Sc2GeS4 (space group C2/m) by mTASK → directionally averaged hole effective mass (harmonic mean) 0.710 mₑ
B2 ScIr (space group Pm-3m) by DFT-PBEsol → volume 16.2 Å³/atom [measured: volume = 16.48 Å³/atom (diffraction)]
BaMgN₂Rh₂ (space group #123), using the CaMgRh₂N₂ cell parameters by DFT-PBEsol (remark: without LO-TO splitting) → highest Γ-point phonon frequency 815 cm^-1
Al4Se3S3 (space group Cm), -1% uniaxial strain along [001] by HSE06+D3(BJ) → softest optical mode frequency at q = 0 (negative if unstable) 53.69 cm^-1
PtTa (space group #129) by DFT-PBEsol (remark: without LO-TO splitting) → highest Γ-point phonon frequency 181 cm^-1
MgZn2AsClI2 (space group Pm) by DFT-PBEsol → transverse wave speed c_T in a polycrystalline solid 1.634 km/s, elastic Debye temperature θ_D 176.4 K
Ga₂SSi (space group #122), +2% strain along the [100] axis, no transverse cell relaxation by DFT-PBEsol → E_strain 2.581 meV per atom, uniaxial tensile stress (negative in compression) 1.924 GPa
GeLa₃Si₂Zn₃ (space group #155) by DFT (r2SCAN) → volume 22.8 Å³/atom
Bi₂KRbZn₂ (space group #164) by DFT (LDA) → formation enthalpy -0.20 eV per atom
BiIn₂Sb (space group #115) by revTPSS (remark: doubtful: it includes the strain energy of another functional's geometry) → ΔH_mix relative to InSb (F4̄3m) and InBi (F4̄3m) 5.198 meV per atom
Nb4Se3S (space group P-6m2) by PET-OMat-S (machine-learned potential) → volume 17.6 Å³/atom
InGa2BSb3P (space group Cm), +2% biaxial strain in the (010) plane, other dimensions held by DFT-PBEsol → E_strain 8.623 meV per atom, average in-plane stress (σ_xx + σ_yy)/2 (tensile > 0) 2.614 GPa
Bi₃O₄Se₂Y (space group #38) by revTPSS (remark: doubtful: it includes the strain energy of another functional's geometry) → ΔH_mix relative to Bi₂O₂Se (I4/mmm) and Y₂O₂Se (I4/mmm) 4.860 meV per atom
lanthanum niobate (LaNbO₄) (space group #13) by DFT-PBEsol → volume 13.5 Å³/atom [measured: LaNbO4 (C2/c): volume = 13.95 Å³/atom (diffraction)]
CdCu₃Te₆Zn₂ (space group #156) by MACE-MPA-0 (machine-learned potential) → softest optical mode frequency at q = 0 (negative if unstable) 19.41 cm^-1
C₃GeNbSi₂Sn (space group #8), using the GePbSi₂C₃Sn cell parameters by DFT (r2SCAN) → softest optical mode frequency at q = 0 (negative if unstable) 111.7 cm^-1
CN₄Ta₃Ti₂ (space group #187) by PET-OMat-S (machine-learned potential) → single-crystal elastic constant C44 86.95 GPa, Poisson's ratio (Hill) 0.276, longitudinal wave speed c_L in a polycrystal 6.627 km/s, transverse wave speed c_T in a polycrystalline solid 3.684 km/s, elastic Debye temperature θ_D 554.4 K
rock salt strontium sulfide by PET-OMat-S+D3(BJ) (machine-learned potential) → volume 26.9 Å³/atom [measured: volume = 27.27 Å³/atom (diffraction)]
As₂HfRu₂ (space group #139) by hybrid DFT (HSE06) → softest optical mode frequency at q = 0 (negative if unstable) 48.13 cm^-1
Ge₄Ti₄VZr₃ (space group #121) by DFT-PBEsol → bulk elastic modulus 128 GPa
PZn₂ (space group #225) by DFT (r2SCAN) → volumetric mass density 5.223 g cm⁻³, avg. NN distance r_NN 2.556 angstrom, cell parameter a 5.903 angstrom, Zn-site bond length averaged over the 4 nearest neighbours 2.556 angstrom
GeLi₂MoN₄ (space group #82), (001) in-plane biaxial strain of +1% by DFT-PBEsol → E_strain 0.723 meV per atom, average in-plane stress (σ_xx + σ_yy)/2 (tensile > 0) 0.974 GPa
Mg₂O₈SiSnZn₂ (space group #12) by DFT-PBEsol → CBM effective mass 0.28 mₑ
BiGaS₃ (space group #11) by vdW-DF3-opt1 (remark: doubtful: it relaxed to a cell whose proportions differ from the given one's by over 8%) → directionally averaged hole effective mass (harmonic mean) 0.523 mₑ